Computed values

1. monoclinic Cu2SiS3 (Cc, No. 9): DFT (r2SCAN) calculated E_gap 1.62 eV [expt.: band gap = 2.56 eV (powder)]